First-principles data

crystal, space group, system, theory, remark, result, expt.
hafnium zirconium platinum sulfide Hf2ZrPtS8, -, 2D form, DFT (PBE), -, electron affinity 5.4 eV, -
tetragonal Hf-Ti-Ag compound HfTiAg, I4mm, "(100)-oriented surface, 6.1 Å thin film", DFT (PBEsol), -, mean distance to the nearest neighbour 2.779 Å; distance between the film's outermost nuclei 4.518 Å; shortest distance between two atoms 2.645 Å, -
orthorhombic cadmium mercury zinc telluride CdHgZnTe3, Imm2, -, DFT-LDA, -, calculated band gap 0.1 eV, -
tetragonal yttrium scandium nitride YSc4N5, I4/m, -, DFT (PBEsol), -, volume 12 Å³ per atom, -
beta-GaAlO3, C2/m, "(100) surface, 17.7 Å film", WC, doubtful: it includes the strain energy of another functional's geometry, surface energy 0.9 J/m², -
monoclinic In2Ga2Al2SbAs5, C2, -, MACE-MPA-0 (machine-learned potential), -, shear modulus (Hill average) 26.59 GPa; Young's modulus (Hill average) 69.21 GPa; highest zone-centre vibration of the computed cell 320.4 cm⁻¹; energy of mixing from InGaAlSb3 and InGaAlAs3 in the Imm2 structure 14.37 meV/atom; Poisson's ratio (Hill average) 0.302; Vickers hardness (empirical estimate) 4.015 GPa, -
monoclinic indium aluminum antimonide InAl4Sb5, Cm, "Ti-for-Al substitution (Ti_{Al}) (site 3 of 4), 1-in-12 replacement", DFT (PBEsol), doubtful, substitution energy 1.1 eV, -
rhombohedral LiFe6Si2Ge2, R3m, -, DFT-LDA, doubtful: it includes the strain energy of another functional's geometry, energy of mixing from LiFe6Ge4 and LiFe6Si4 in the R-3m structure 8.973 meV/atom, -
zinc blende HfC, -, "(110)-oriented surface, 10.7 Å thin film", MACE-MPA-0+D3(BJ) (machine-learned potential), -, surface energy 2.3 J/m², "HfC (phase not stated): mean surface energy 2.13 J/m² (1723 K, multiphase equilibrium)"
rhombohedral yttrium scandium aluminum oxide YScAl2O6, R3, -, GW (G0W0@PBE), -, calculated band gap 6.7 eV, -
beta-NaS, -, "neutral vacant S site (Va_{S}), supercell size: 32 atoms", r2SCAN meta-GGA, -, largest shift of a host atom 0.314 Å, -
In2AgSn, P4/mmm, -, DFT (PBE), -, volume 24 Å³ per atom, -
orthorhombic W-Mo compound WMo, Imma, "(001)-oriented surface, 4.4 Å thin film", DFT (PBEsol), -, mean distance to the nearest neighbour 2.561 Å; distance between the film's outermost nuclei 2.111 Å; shortest distance between two atoms 2.561 Å, -
La-Mg compound La3Mg, -, "slab model of the (111) surface, thickness ≈ 12 Å", DFT (PBEsol), -, work function 3.2 eV, -
fcc Co, -, -, DFT-LDA, -, density of states within about 0.4 eV of the Fermi level 1.140 states/eV per atom; spin polarisation near the Fermi level -60.46 %; largest spin moment on one atom 1.666 μB, "Co (cubic close-packed (fcc), nanocrystalline, Fm-3m): ordered moment 1.8 μB (film, 21.6 nm, for Co, 300 K, SQUID magnetometry)"
monoclinic GaAl2B3N6, Cm, -, PBE+D3(BJ), -, lattice constant a 10.99 Å; lattice constant b 2.707 Å; lattice constant c 8.512 Å, -
rhombohedral titanium cobalt copper antimonide Ti2CoCuSb2, R3m, "(11-20)-oriented surface, 6.3 Å thin film", r2SCAN meta-GGA, -, work function 4.4 eV, -
MgYAg, P-62m, -, MACE-MPA-0 (machine-learned potential), -, formation energy -0.3 eV per atom, -
trigonal Ge7Si5, P3m1, -, r2SCAN meta-GGA, -, lattice constant a 3.937 Å; lattice constant c 19.28 Å, -
monoclinic yttrium scandium aluminum nitride YSc2AlN4, C2/m, "(010)-oriented surface, 8.0 Å thin film", HSE06 hybrid DFT, -, calculated smallest direct gap 1.795 eV, -
tetragonal zirconium oxide ZrO2, P4_2/nmc, "Y-for-Zr substitution (Y_{Zr}), 1-in-8 replacement", DFT-LDA, -, substitution energy 2.3 eV, -
orthorhombic lanthanum aluminum oxide LaAlO3, Imma, -, DFT (PBEsol), -, lattice constant a 5.339 Å; lattice constant b 7.539 Å; lattice constant c 5.362 Å; density 6.583 g/cm³; mean distance to the nearest neighbour 2.010 Å; mean distance from Al to its 6 nearest neighbours 1.899 Å, "LaAlO3 (pseudocubic perovskite, R-3c): density 6.51 g/cm³ (single crystal, 298 K)"
monoclinic Ta3S2O2, Pm, -, DFT (PBEsol), -, volume 16 Å³ per atom, -
beta-TaNO, -, "(010)-oriented surface, 5.1 Å thin film", WC, -, electron affinity 2.6 eV, -
monoclinic Zn-Al compound Zn2Al5, C2/m, "In-for-Zn substitution (In_{Zn}), in-plane biaxial strain of +1.5%, (001) orientation (pseudocubic {311}), 1-in-10 substitution", r2SCAN meta-GGA, doubtful: it includes the strain energy of another functional's geometry, substitution energy 0.3 eV, -
tetragonal HfSiO4, P-42_1m, -, r2SCAN meta-GGA, -, lattice constant a 4.486 Å; lattice constant c 5.957 Å; density 7.495 g/cm³; mean distance to the nearest neighbour 1.831 Å; shortest distance between two atoms 1.778 Å, "HfSiO4 (zircon type (hafnon), I41/amd): density 6.97 g/cm³ (synthetic)"
TiVSi4, P2/c, "(001) surface, 8.7 Å film", MS2, -, density of states within about 0.2 eV of the Fermi level 0.543 states/eV per atom, -
Sr2ZrTiO6, I4/m, "neutral O vacancy (6-fold site), 30-atom cell", DFT (PBE), "doubtful: the moment doesn't fit the electron count, so bands are partly filled on this k-mesh", calculated widest gap near the Fermi level 2.031 eV; calculated gap between filled and empty levels 0.000 eV, -
Au2In3Sn, R3m, "(11-20) surface, 4.6 Å film", DFT (PBEsol), -, mean distance to the nearest neighbour 2.815 Å; distance between the film's outermost nuclei 2.603 Å; shortest distance between two atoms 2.801 Å, -
Au2PdSn3, P-3m1, -, r2SCAN meta-GGA, -, density of states within about 0.4 eV of the Fermi level 0.357 states/eV per atom, -
trigonal Ga2PAs, P3m1, "(11-20)-oriented surface, 5.9 Å thin film", DFT (PBEsol), -, mean distance to the nearest neighbour 2.356 Å; distance between the film's outermost nuclei 4.449 Å; shortest distance between two atoms 2.305 Å, -
rhombohedral indium aluminum antimonide In2Al3Sb5, R3m, "(11-20)-oriented surface, 4.5 Å thin film", MACE-MPA-0 (machine-learned potential), -, surface energy 0.4 J/m², -